Calculated properties

CaFe3Mn4O12 in R-3; PBE+U; cell length a: 10.61 Å; cell parameter along the c axis: 6.473 Å
GeSn2N4 in P21/m, +2% equibiaxial strain in (001); DFT-PBE; cell length a: 8.799 Å; length of lattice vector b: 3.411 Å; cell parameter along the c axis: 8.608 Å; crystallographic density Dx: 5.450 g/cm3; ⟨dNN⟩: 1.951 Å; shortest N–neighbor distance in the first coordination shell: 1.851 Å
ScInN2 in Pmn21, uniaxially strained by +0.8% along [001]; DFT-r2SCAN; cell length a: 3.491 Å; length of lattice vector b: 6.916 Å; cell parameter along the c axis: 4.973 Å; crystallographic density Dx: 5.194 g/cm3; ⟨dNN⟩: 2.113 Å; shortest N–neighbor distance in the first coordination shell: 2.095 Å
MgReSbBi in I4/mmm, pressure: 3 GPa; DFT-PBEsol; cell length a: 4.251 Å; cell parameter along the c axis: 18.92 Å; crystallographic density Dx: 10.52 g/cm3; ⟨dNN⟩: 2.892 Å; shortest Re–neighbor distance in the first coordination shell: 2.803 Å; maximum first-shell bond length around rhenium: 3.006 Å
LiPbN in P42/mmc, pressure: 1.5 GPa; DFT-PBE; cell length a: 3.823 Å; cell parameter along the c axis: 6.935 Å; crystallographic density Dx: 7.474 g/cm3; ⟨dNN⟩: 2.135 Å; shortest Pb–neighbor distance in the first coordination shell: 2.581 Å; maximum first-shell bond length around lead: 2.581 Å
Ti2SiGe3 in C2, uniaxially strained by +1% along [001]; DFT-r2SCAN; cell length a: 4.979 Å; length of lattice vector b: 8.516 Å; cell parameter along the c axis: 5.056 Å; crystallographic density Dx: 6.122 g/cm3; ⟨dNN⟩: 2.610 Å; shortest Ge–neighbor distance in the first coordination shell: 2.612 Å
W6AlSiC4 in P-6m2; DFT-PBEsol; cell length a: 3.065 Å; cell parameter along the c axis: 17.86 Å; crystallographic density Dx: 13.78 g/cm3; ⟨dNN⟩: 2.219 Å; shortest W–neighbor distance in the first coordination shell: 2.094 Å; maximum first-shell bond length around tungsten: 2.188 Å
Ge3Si3N8 in C2, uniaxially strained by -3% along [001]; DFT-PBEsol; cell length a: 9.279 Å; length of lattice vector b: 6.703 Å; cell parameter along the c axis: 6.380 Å; crystallographic density Dx: 4.758 g/cm3; ⟨dNN⟩: 1.757 Å; shortest Ge–neighbor distance in the first coordination shell: 1.828 Å
W2Mo5 in C2/m, uniaxially strained by -1% along [001]; DFT-PBEsol; cell length a: 9.450 Å; length of lattice vector b: 4.448 Å; cell parameter along the c axis: 5.152 Å; crystallographic density Dx: 13.05 g/cm3; ⟨dNN⟩: 2.695 Å; shortest Mo–neighbor distance in the first coordination shell: 2.694 Å
Sr2ZnN2 in I4/mmm; DFT-PBEsol; cell length a: 3.826 Å; cell parameter along the c axis: 12.71 Å; crystallographic density Dx: 4.793 g/cm3; ⟨dNN⟩: 2.102 Å [experiment: a = 3.857, c = 12.935 Å (diffraction)]
In2AlAs2Sb in P3m1, at 3 GPa; DFT-r2SCAN; cell length a: 4.246 Å; cell parameter along the c axis: 10.51 Å; crystallographic density Dx: 5.344 g/cm3; ⟨dNN⟩: 2.579 Å
HfTiO4 in C2/m; DFT-PBEsol; cell length a: 12.64 Å; length of lattice vector b: 3.863 Å; cell parameter along the c axis: 6.738 Å; crystallographic density Dx: 6.127 g/cm3; ⟨dNN⟩: 1.904 Å; β angle of the conventional unit cell: 107.0 degrees [experiment: HfTiO4 (Pbcn): density = 7.21 g/cm³]
Y6Cr2PtAu9 in R-3; DFT-PBE; cell length a: 8.502 Å; cell parameter along the c axis: 18.27 Å
In4TeSeS2 in P3m1; PBE+D3(BJ); cell length a: 4.022 Å; cell parameter along the c axis: 32.81 Å; crystallographic density Dx: 5.274 g/cm3; ⟨dNN⟩: 2.642 Å
Y2ZnSe4 spinel; DFT-PBEsol; cell length a: 11.35 Å; crystallographic density Dx: 5.074 g/cm3; ⟨dNN⟩: 2.578 Å
InGa3Te4 in P3m1, +1% equibiaxial strain in (0001); PBE+D3(BJ); cell length a: 4.165 Å; cell parameter along the c axis: 16.81 Å; crystallographic density Dx: 5.487 g/cm3; ⟨dNN⟩: 2.634 Å; shortest Ga–neighbor distance in the first coordination shell: 2.454 Å; maximum first-shell bond length around gallium: 2.710 Å
Mn2As in P4/nmm, nonmagnetic calculation; DFT-PBEsol; cell length a: 3.534 Å; cell parameter along the c axis: 5.803 Å; crystallographic density Dx: 8.467 g/cm3; ⟨dNN⟩: 2.362 Å [experiment: Mn2As (C38, P4/nmm): a = 3.785, c = 6.265 Å]
mitrofanovite Pt3Te4, +1% equibiaxial strain in (0001); PBE+D3(BJ); cell length a: 4.042 Å; cell parameter along the c axis: 34.41 Å; crystallographic density Dx: 11.21 g/cm3; ⟨dNN⟩: 2.657 Å; shortest Pt–neighbor distance in the first coordination shell: 2.624 Å; maximum first-shell bond length around platinum: 2.735 Å [experiment: unstrained Pt3Te4 (rhombohedral, R-3m): a = 3.988, c = 35.39 Å (hexagonal axes)]
Ba2BiTaO6 in P4/mmm, pressure: 16 GPa; DFT-PBE; cell length a: 4.176 Å; cell parameter along the c axis: 8.354 Å; crystallographic density Dx: 8.668 g/cm3; ⟨dNN⟩: 2.208 Å; shortest O–neighbor distance in the first coordination shell: 1.911 Å; maximum first-shell bond length around oxygen: 2.088 Å
Y4Fe9Ge5 in R3m; DFT-PBE; cell length a: 5.220 Å; cell parameter along the c axis: 35.72 Å
WPtPd in Imm2, -2.4% equibiaxial strain in (001); DFT-PBEsol; cell length a: 2.690 Å; length of lattice vector b: 3.827 Å; cell parameter along the c axis: 8.360 Å; crystallographic density Dx: 18.73 g/cm3; ⟨dNN⟩: 2.690 Å; shortest W–neighbor distance in the first coordination shell: 2.690 Å
PtNiGeSi in Pm, pressure: 2.5 GPa; DFT-PBEsol; cell length a: 5.426 Å; length of lattice vector b: 3.475 Å; cell parameter along the c axis: 5.836 Å; crystallographic density Dx: 10.70 g/cm3; ⟨dNN⟩: 2.345 Å; shortest Pt–neighbor distance in the first coordination shell: 2.366 Å
KLiS in P63/mmc; DFT-PBEsol; cell length a: 4.186 Å; crystallographic density Dx: 1.943 g/cm3; ⟨dNN⟩: 2.700 Å
WZrS4 in P-6m2, +3% equibiaxial strain in (0001); PBE+D3(BJ); cell length a: 3.434 Å; cell parameter along the c axis: 11.95 Å; crystallographic density Dx: 5.488 g/cm3; ⟨dNN⟩: 2.512 Å; shortest Zr–neighbor distance in the first coordination shell: 2.548 Å; maximum first-shell bond length around zirconium: 2.548 Å
CaPbTe2 in P4/mmm, +2.4% equibiaxial strain in (001); DFT-PBE; cell length a: 4.704 Å; cell parameter along the c axis: 6.452 Å; crystallographic density Dx: 5.844 g/cm3; ⟨dNN⟩: 3.226 Å; shortest Pb–neighbor distance in the first coordination shell: 3.226 Å; maximum first-shell bond length around lead: 3.326 Å
SnGeTe2 in R-3m; DFT-PBE; cell length a: 4.375 Å; cell parameter along the c axis: 21.53 Å; crystallographic density Dx: 6.234 g/cm3; ⟨dNN⟩: 3.062 Å
monoclinic CuF2; DFT-PBE (remark: not the ground state); cell length a: 3.347 Å; length of lattice vector b: 4.614 Å; cell parameter along the c axis: 5.409 Å; crystallographic density Dx: 4.672 g/cm3; ⟨dNN⟩: 1.950 Å; β angle of the conventional unit cell: 120.2 degrees [experiment: a = 3.294, b = 4.568, c = 5.358 Å (4.2 K, neutron powder diffraction, on the paper's own axes), density = 4.85 g/cm³]
Ti3CN2 in P-3m1, +0.8% equibiaxial strain in (0001); DFT-PBE; cell length a: 3.050 Å; cell parameter along the c axis: 7.375 Å; crystallographic density Dx: 5.134 g/cm3; ⟨dNN⟩: 2.135 Å; shortest Ti–neighbor distance in the first coordination shell: 2.130 Å; maximum first-shell bond length around titanium: 2.171 Å
PbSnSe2 in P4/mmm; DFT-PBE; cell length a: 4.339 Å; cell parameter along the c axis: 6.130 Å; crystallographic density Dx: 6.962 g/cm3; ⟨dNN⟩: 3.065 Å
Ga3B3N5P in P3m1; r2SCAN+rVV10; cell length a: 2.785 Å; cell parameter along the c axis: 17.52 Å; crystallographic density Dx: 4.837 g/cm3; ⟨dNN⟩: 1.709 Å
tetragonal WSi2 in I4/mmm, -1.2% uniaxial strain along [001]; DFT-PBE; cell length a: 3.234 Å; cell parameter along the c axis: 7.769 Å; crystallographic density Dx: 9.807 g/cm3; ⟨dNN⟩: 2.582 Å; shortest W–neighbor distance in the first coordination shell: 2.597 Å; maximum first-shell bond length around tungsten: 2.625 Å [experiment: unstrained WSi2 (C11b, I4/mmm): density = 9870 kg/m³; unstrained WSi2 (MoSi2 type, I4/mmm): a = 3.212, c = 7.835 Å]
NbSiC2 in P63mc, pressure: 5 GPa; DFT-PBEsol; cell length a: 3.178 Å; cell parameter along the c axis: 10.87 Å; crystallographic density Dx: 5.064 g/cm3; ⟨dNN⟩: 1.937 Å